Calculated properties

| compound | space group | theory | remark | result | observed |
|---|---|---|---|---|---|
| Ba2GdInSe5 | Cmc21 | B3LYP | - | lattice parameter a 4.357 angstrom; cell length b 19.523 angstrom; c lattice constant 13.742 angstrom | a = 4.269, b = 18.79, c = 13.269 Å (153 K, diffraction, on the paper's own axes) |
| HgF | I4/mmm | r²SCAN | - | lattice parameter a 3.660 angstrom; c lattice constant 11.027 angstrom | a = 3.66, c = 10.9 Å (calomel type (D3_1)) |
| rutile TiO2 | P42/mnm, tetragonal | r2SCAN+rVV10 | - | lattice parameter a 4.584 angstrom; c lattice constant 2.951 angstrom | a = 4.59 Å (tP6) |
| rock-salt CsH | Fm-3m | HSE06 | - | lattice parameter a 6.401 angstrom | a = 6.39 Å (powder, 300 K) |
| Ag3CuS2 | I41/amd, tetragonal | PBE+D3 | - | lattice parameter a 8.124 angstrom; c lattice constant 12.547 angstrom | a = 8.648, c = 11.788 Å (tetragonal jalpaite, powder, 300 K, diffraction) |
| Lu | P63/mmc | MS2 | - | lattice parameter a 3.468 angstrom; c lattice constant 5.382 angstrom | a = 3.505 Å (hcp) |
| orthorhombic EuF3 | - | PBE | - | lattice parameter a 6.682 angstrom; cell length b 7.110 angstrom; c lattice constant 4.453 angstrom | a = 6.623, b = 7.018, c = 4.396 Å (293 K, X-ray diffraction, on the paper's own axes) |
| covellite CuS | - | RPBE | - | lattice parameter a 3.853 angstrom; c lattice constant 16.732 angstrom | a = 3.79, c = 16.38 Å (covellite type (B18)) |
| Na2ZnGe2S6 | Cc, monoclinic | PBE | it relaxed far from the starting structure | lattice parameter a 7.461 angstrom; cell length b 12.584 angstrom; c lattice constant 11.817 angstrom; β angle 103.22 degrees | - |
| orthorhombic Cs2SO4 | - | r2SCAN+D4 | - | lattice parameter a 8.228 angstrom; cell length b 6.236 angstrom; c lattice constant 10.911 angstrom | a = 8.218, b = 6.244, c = 10.916 Å (diffraction, on the paper's own axes) |
| 1T-ZrS2 | - | HSE06 | - | lattice parameter a 3.676 angstrom; c lattice constant 6.551 angstrom | a = 3.664 Å (single crystal, 290 K, single-crystal X-ray diffraction) |
| ZnGa2O4 spinel | - | PBE+D3 | - | lattice parameter a 8.395 angstrom | a = 8.335 Å (spinel) |
| orthoferrite YbFeO3 | Pnma, orthorhombic | HSEsol | - | lattice parameter a 5.514 angstrom; cell length b 7.506 angstrom; c lattice constant 5.181 angstrom | a = 5.557, b = 7.57, c = 5.231 Å (powder XRD, on the paper's own axes) |
| Heusler Co2TiAl | Fm-3m, cubic | vdW-DF3-opt2 | - | lattice parameter a 5.789 angstrom | a = 5.847 Å |
| fluorite-type AuGa2 | - | r2SCAN+D3 | - | lattice parameter a 6.064 angstrom | a = 6.07 Å (fluorite type (C1)) |
| CaC2 | I4/mmm, tetragonal | rVV10 | - | lattice parameter a 3.870 angstrom; c lattice constant 6.384 angstrom | a = 3.89, c = 6.38 Å |